Task: estimate the LDA result for AuNaRbSb (space group Ama2).
Answer: V/N 30 Å³ per atom

Q: What does PBEsol give for LaAuSn (space group P63mc)?
A: The V/N is 25 Å³ per atom.

Q: What does r²SCAN+D3(BJ) give for P2Se3 (space group P-3m1)?
A: The V/N is 21 Å³ per atom.

Q: What does PBEsol give for TiHfO4 (space group P2/c)?
A: The V/N is 13 Å³ per atom.

Task: estimate the SevenNet-0 (machine-learned potential) result for Co2Sc3Hf (space group Fmm2).
Answer: V/N 18 Å³ per atom

Q: What does r²SCAN give for InAg2Au3 (space group P-6m2)?
A: The V/N is 18 Å³ per atom.

Q: What does PET-OMAD-S (machine-learned potential) give for Sc2S3 (space group C2/c)?
A: The V/N is 20 Å³ per atom.

Q: What does LDA give for NiPd2Ta (space group P4/mmm)?
A: The V/N is 14 Å³ per atom.

Q: What does PBEsol give for SiGe (space group P2_1)?
A: The V/N is 19 Å³ per atom.

Q: What does SevenNet-0 (machine-learned potential) give for La2N (space group P4/mmm)?
A: The V/N is 24 Å³ per atom.

Task: estimate the r²SCAN+D3(BJ) result for 2H-SnS2.
Answer: V/N 23 Å³ per atom

Q: What does r²SCAN give for TlAgCs2Cl2F4 (space group I4/mmm)?
A: The V/N is 23 Å³ per atom.

Task: estimate the r²SCAN+D3(BJ) result for c-Zr3N4 (space group I-43d) (-0.5% biaxial strain in the (110) plane).
Answer: V/N 11 Å³ per atom
When unstrained Zr3N4 (I-43d) is measured, the volume is 10.94 Å³/atom (diffraction).

Q: What does PET-OMat-S (machine-learned potential) give for In4AuCo (space group P4/mmm)?
A: The V/N is 22 Å³ per atom.

Task: estimate the r²SCAN result for hexagonal ZrO (space group P-62m) (+1.6% [1-100] uniaxial strain).
Answer: V/N 13 Å³ per atom
Experimentally, unstrained ZrO (Fm-3m) has a volume of 12.33 Å³/atom (diffraction).

Q: What does r²SCAN give for GeSi3 (space group P-4m2)?
A: The V/N is 21 Å³ per atom.